First-principles data

rhombohedral potassium niobium oxide, substitutional tungsten impurity at the niobium site (W_Nb), 1-in-7 replacement
functional: DFT-r2SCAN
remark: doubtful
substitution energy: 2.5 eV

Ni₄GeSi₃ (space group Pm), substitutional cobalt impurity at the silicon site (Co_Si) (site 1 of 3), 1-in-12 replacement
functional: DFT (LDA)
remark: doubtful: it includes the strain energy of another functional's geometry
substitution energy: 2.4 eV

Mo2CuAl5 (space group P4/mmm), Hg substituting for Al (next to 6 Al, 2 Cu and 4 Mo), 20% Hg
functional: DFT-PBEsol
remark: doubtful
density of states within about 0.4 eV of the Fermi level: 0.424 states/eV per atom

Sb₄S₃Te₃, isolated sheet
functional: PW91
remark: doubtful
ionization potential: 5.9 eV

1T-HfSe2 (space group P-3m1)
functional: PBE+D3(BJ)
volume: 24 Å³/atom

MgZn₃O₄ (space group Pm), substitutional nitrogen impurity at the oxygen site (N_O) (site 3 of 4), dopant: N, 6.25%
functional: DFT-PBEsol
lattice constant a: 5.173 Å
lattice constant b: 3.263 Å
lattice constant c: 5.625 Å
mean distance from the doped site to its 4 nearest neighbours: 1.964 Å
change in volume per atom: 0.107 %

M'-YTaO4 (space group P2/c), neutral Li interstitial, 24-atom cell
functional: DFT-PBEsol
remark: doubtful: the moment doesn't fit the electron count, so bands are partly filled on this k-mesh
net spin moment of the cell: 0.827 μB
largest spin moment on one atom: 0.264 μB

wurtzite GaAs (space group P63mc)
functional: CHGNet 0.3.0 (machine-learned potential)
volume: 24 Å³/atom
lab value: GaAs (F-43m): volume 22.59 Å³/atom (diffraction)

RuC2 (space group Pmmn), (100) surface, 3.8 Å film
functional: r²SCAN+rVV10
work function: 4.8 eV

PbSiCS (space group R3m)
functional: PBEsol+D3
formation energy: 0.4 eV/atom

Ga3SbAs2 (space group P3m1), (11-20) surface, 4.2 Å film
functional: PET-MAD-S 1.6 (machine-learned potential)
surface energy: 0.5 J/m2

1T-FeCl2 (space group P-3m1), sheet, 4 layers
functional: rev-vdW-DF2
work function: 5.7 eV